| formula | space group | case | lab value | functional | remark | result |
|---|---|---|---|---|---|---|
| Fe2Co3Ag3 | P4mm | - | - | DFT-PBEsol | doubtful | spin polarisation near the Fermi level -50.85 % |
| lead selenide | #63 | at 4 GPa | PbSe (halite, Fm-3m) at ambient pressure: band gap = 0.27 eV | r2SCAN+rVV10 | - | calculated band gap 0.94 eV |
| β-Sn3N4 | P63/m | - | - | DFT-PBE | without LO-TO splitting | top optical phonon 733 cm⁻¹ |
| Fe4Co3Ni | #65 | - | - | DFT (LDA) | - | density of states within about 0.2 eV of the Fermi level 0.927 states/eV per atom; spin polarisation near the Fermi level -59.30 %; largest spin moment on one atom 2.621 μB |
| B1 tantalum carbide | - | +3% uniaxial strain along [001] | - | DFT-r2SCAN | - | lowest optical phonon at the zone centre (negative if imaginary) 432.1 cm⁻¹ |
| W2MoGeSi5 | Cm | +1.5% uniaxial strain along [001] | - | optB88-vdW | - | density of states within about 0.2 eV of the Fermi level 0.124 states/eV per atom; energy relative to the unstrained cell 3.233 meV/atom; uniaxial stress, positive in tension 4.855 GPa |
| HfZrN2 | #99 | -2% biaxial strain in the (001) plane | - | DFT-PBEsol | - | volume 11.2 Å³ per atom |
| BaPbZrRuO6 | #99 | - | - | SevenNet-0 (machine-learned potential) | - | lowest optical phonon at the zone centre (negative if imaginary) -33.47 cm⁻¹ |
| InGa2ScN4 | #156 | -0.5% uniaxial strain along [0001] | - | DFT-r2SCAN | - | calculated band gap 1.54 eV |
| Mg3CdZn2O6 | P3m1 | - | - | DFT-r2SCAN | - | hole mass (harmonic mean over directions) 1.276 m_e |
| Ruddlesden-Popper Ba2SnO4 | I4/mmm | -1.2% biaxial strain in the (001) plane | - | rigid-ion Morse (force field) | without LO-TO splitting | top optical phonon 724 cm⁻¹ |
| CuWS3Se | #156 | at 3 GPa | - | rev-vdW-DF2 | - | volume 17.0 Å³ per atom |
| Li2N2S3O3 | #5 | +2% uniaxial strain along [100], other dimensions held | - | r2SCAN0+D4 | - | calculated band gap 2.23 eV |
| WSi2 | Fm-3m | - | WSi2 (C11b, I4/mmm): density = 9870 kg/m³, or 9.87 g/cm³ | DFT-PBE | - | density 7.805 g/cm³; mean distance to the nearest neighbour 2.550 Å; lattice constant a 5.889 Å; shortest distance from W to another atom 2.550 Å |
| RhAg4 | P-1 | on the lattice of CoAg4 | - | DFT (LDA) | - | calculated band gap 0.00 eV |
| PdCoOTe | #160 | - | - | DFT-PBEsol | - | density of states within about 0.2 eV of the Fermi level 0.665 states/eV per atom; mean Fermi velocity 3.097 10⁵ m/s; spin polarisation near the Fermi level -25.38 %; largest spin moment on one atom 1.950 μB |
| Sc3AlN4 | #12 | - | - | DFT-r2SCAN | - | hole mass (harmonic mean over directions) 0.411 m_e |
| molybdenum | - | - | C44 = 110 GPa (bcc) | PBEsol+SOC | - | elastic constant C44 110.1 GPa |
| Ba3ZrTi2O9 | #25 | - | - | DFT-r2SCAN | doubtful | hole mass (harmonic mean over directions) 1.331 m_e |
| LaScTiBiO6 | Pm | at 4 GPa | - | DFT-PBEsol | - | longest distance from O to its first shell of neighbours 2.201 Å; change in volume -3.414 % |
| InAl2As2P | P3m1 | - | - | DFT-r2SCAN | - | shear modulus (Hill average) 40.59 GPa; Young's modulus (Hill average) 102.8 GPa; elastic constant C11 135.1 GPa; elastic constant C12 46.29 GPa; elastic constant C13 37.62 GPa |
| chalcopyrite CdSnP2 | I-42d | - | band gap = 1.17 eV (chalcopyrite) | DFT-PBEsol | - | calculated smallest direct gap 0.356 eV |
| h-boron nitride | - | +0.5% uniaxial strain along [1-100] | unstrained BN (P63/mmc): volume = 9.04 Å³/atom (diffraction) | rev-vdW-DF2 | - | volume 9.0 Å³ per atom |
| CaHoPd2 | #225 | +1.5% biaxial strain in the (001) plane | - | PET-OMat-S (machine-learned potential) | not the ground state | energy relative to the unstrained cell 3.426 meV/atom; mean in-plane stress, positive in tension 1.694 GPa |
| gallium arsenide | - | - | band gap = 1.4 eV (zincblende) | DFT (LDA) | - | calculated band gap 0.43 eV |
| ZrTa3WC5 | Cm | - | - | MACE-MPA-0 (machine-learned potential) | - | volume 11.4 Å³ per atom |
| Ag3Cu2NiSn2 | #38 | -0.75% biaxial strain in the (010) plane | - | optB88-vdW | - | volume 17.1 Å³ per atom |
| Ru3Ir2Co | C2/m | -0.5% biaxial strain in the (100) plane | - | DFT-PBEsol | doubtful | net moment 0.05 μB per atom |
| CdHg3S3Se | #38 | - | - | DFT-PBE | - | shear modulus (Hill average) 15.47 GPa; Young's modulus (Hill average) 41.96 GPa; Poisson's ratio (Hill average) 0.356; longitudinal speed of sound in a polycrystal 3.216 km/s; transverse speed of sound in a polycrystal 1.520 km/s; elastic Debye temperature 168.6 K |
| HGaO2 | #58 | - | HGaO2 (Pnma): formation enthalpy = -705.1 kJ/mol, or -1.827 eV/atom (powder, from solubility measurements and heat-capacity entropy) | DFT-PBE | - | energy of formation -1.52 eV per atom |
| Zn4SeS3 | #215 | at 15 GPa | - | SevenNet-0+D3(BJ) (machine-learned potential) | - | volume 17.4 Å³ per atom |
| PbAs2S4 | #62 | +0.75% biaxial strain in the (010) plane | - | DFT-PBE | - | calculated smallest direct gap 0.959 eV |